DFT results

r2SCAN predicts that BaPd3Si5 (Amm2) has a mean atomic volume of 19 Å³ per atom.

r2SCAN gives HMnPd4(010) surface (Cmmm) an E_surf of 1.2 J m⁻².

PBEsol predicts that Mn4NbV(110) surface (F-43m) (nonmagnetic calculation) has an E_surf of 3.3 J m⁻².

r2SCAN+U gives I11Mn2Rb7 (C2/c) (remark: the magnetic order is undecided) a magnetic moment of 0.0 μB per atom.

r2SCAN+rVV10 predicts that Ca2CdO3 (I4/mmm) has a ρ of 4.99 g/cm³, an energy relative to competing phases of 1 meV/atom and an E_coh per atom of 5.02 eV/atom.

r2SCAN gives In3B4 (C2/m) a ΔHf of 0.1 eV/atom.

r2SCAN gives TiC30Sb3Te6 (P3) a ρ of 4.14 g/cm³, an energy relative to competing phases of 18 meV/atom, an E_coh per atom of 6.42 eV/atom and a DOS(EF) of 0.01 per eV per atom.

r2SCAN predicts that Cr2Ge (P31m) has a mean atomic volume of 15 Å³ per atom.

r2SCAN predicts that Al2Fe2Si3 (Cmcm) has a ΔHf of -0.1 eV/atom.

r2SCAN predicts that BW4 (Pmmm) has a mean atomic volume of 14 Å³ per atom.

r2SCAN+U predicts that Ba2BiCoO5 (P2_1/c) has a highest magnetic moment on any atom of 2.72 Bohr magnetons, a magnetic polarization J of 0.00 T and a magnetic energy difference ΔE = E_other − EFM (lowest-energy other order) of -6 meV per magnetic atom.

r2SCAN gives ordered FeGe0.75Si0.25 (R3) a mean atomic volume of 12 Å³ per atom.

In experiments on BiFO (P4/nmm), the volume is 14.66 Å³/atom (diffraction). r2SCAN gives BiFO (R3) a mean atomic volume of 22 Å³ per atom.

r2SCAN+U predicts that NiO3SrZn (Pmmn) has a calculated Eg of 2.3 eV.

r2SCAN+rVV10 gives Cu4O4SSe (P-1) a ρ of 5.57 g/cm³, an energy relative to competing phases of 46 meV/atom, an E_coh per atom of 4.13 eV/atom and a DOS(EF) of 0.10 per eV per atom.

r2SCAN+U gives CaCu3LiO12Os3 (R-3) a ρ of 7.99 g/cm³, an energy relative to competing phases of 49 meV/atom and a DOS(EF) of 0.04 per eV per atom.